Calculated properties

| compound | space group | system | functional | remark | result | experiment |
|---|---|---|---|---|---|---|
| ZnHgSe2 | P4/mmm | at 1.5 GPa | LDA | - | density of states within about 0.2 eV of the Fermi energy 0.295 states/eV per atom; Fermi-surface average of v$_{F}$ 8.216 10⁵ m/s | - |
| tetragonal FeCo$_{4}$ | I4/mmm, #139 | uniaxial strain ∥ [100]: +2%, transverse dimensions constant | PBE | - | density of states within about 0.2 eV of the Fermi energy 0.944 states/eV per atom; DOS spin polarization near E$_{F}$ -61.86 %; largest local spin magnetic moment μ$_{spin}$ 2.525 Bohr magnetons | - |
| B2 TaMo | - | +1.5% biaxial (111) strain at constant perpendicular cell length | revPBE | - | density of states within about 0.2 eV of the Fermi energy 0.703 states/eV per atom; Fermi-surface average of v$_{F}$ 6.818 10⁵ m/s; strain-induced change in total energy 11.70 meV/atom; mean biaxial stress (tension positive) 6.724 GPa | - |
| cubic La$_{2}$TiCoO$_{6}$ | Fm$\bar{3}$m, #225 | - | PBEsol | - | density of states within about 0.2 eV of the Fermi energy 0.224 states/eV per atom; DOS spin polarization near E$_{F}$ 98.16 %; largest local spin magnetic moment μ$_{spin}$ 0.876 Bohr magnetons | La2TiCoO6 (P21/c): ordered moment 2.88 μB (for Co, 1.5 K, neutron powder diffraction) |
| GeInSbSe4 | I-4m2 | - | LDA | doubtful | density of states within about 0.2 eV of the Fermi energy 0.173 states/eV per atom | - |
| TiSTe | - | 2D sheet, +2% in-plane biaxial strain | RPBE | doubtful | density of states within about 0.2 eV of the Fermi energy 0.302 states/eV per atom | - |
| monoclinic ordered NiSi$_{0.25}$Ge$_{0.75}$ | Pm, #6 | - | revPBE | - | density of states within about 0.2 eV of the Fermi energy 0.290 states/eV per atom | - |
| orthorhombic Ag$_{7}$Cd | Cmmm, #65 | under biaxial strain of -2% in the (010) plane | LDA | - | density of states within about 0.2 eV of the Fermi energy 0.266 states/eV per atom; mean biaxial stress (tension positive) -2.714 GPa | - |
| tetragonal IrCuAl$_{4}$ | P4/mmm, #123 | - | PBE | - | density of states within about 0.2 eV of the Fermi energy 0.410 states/eV per atom | - |
| tetragonal Sn$_{2}$GeC | P$\bar{4}$m2, #115 | under biaxial strain of -1% in the (001) plane | PBE | doubtful | density of states within about 0.2 eV of the Fermi energy 0.225 states/eV per atom | - |
| monoclinic CoPtSi$_{2}$ | P2$_{1}$, #4 | at the lattice parameters of CoNiSi$_{2}$ | PBE | - | density of states within about 0.2 eV of the Fermi energy 0.347 states/eV per atom | - |
| orthorhombic lanthanum cobaltite (LaCoO$_{3}$) | Imma, #74 | - | PBE | - | density of states within about 0.2 eV of the Fermi energy 0.787 states/eV per atom; DOS spin polarization near E$_{F}$ -69.76 %; largest local spin magnetic moment μ$_{spin}$ 1.152 Bohr magnetons | - |
| hexagonal MnFe$_{3}$ | P$\bar{6}$m2, #187 | - | LDA | - | density of states within about 0.2 eV of the Fermi energy 1.164 states/eV per atom; ΔE relative to C2/m -86.76 meV/atom | - |
| tetragonal Y$_{2}$AuCuSb$_{4}$ | P$\bar{4}$m2, #115 | under biaxial strain of +3% in the (001) plane | PBEsol | - | density of states within about 0.2 eV of the Fermi energy 0.327 states/eV per atom; strain-induced change in total energy 12.74 meV/atom; mean biaxial stress (tension positive) 3.055 GPa | - |
| hexagonal BaPt$_{5}$ | P6/mmm, #191 | - | SCAN | - | density of states within about 0.2 eV of the Fermi energy 0.510 states/eV per atom | - |
| cubic LiPbTiH$_{6}$ | F$\bar{4}$3m, #216 | - | r2SCAN | - | density of states within about 0.2 eV of the Fermi energy 0.386 states/eV per atom; largest local spin magnetic moment μ$_{spin}$ 0.558 Bohr magnetons | - |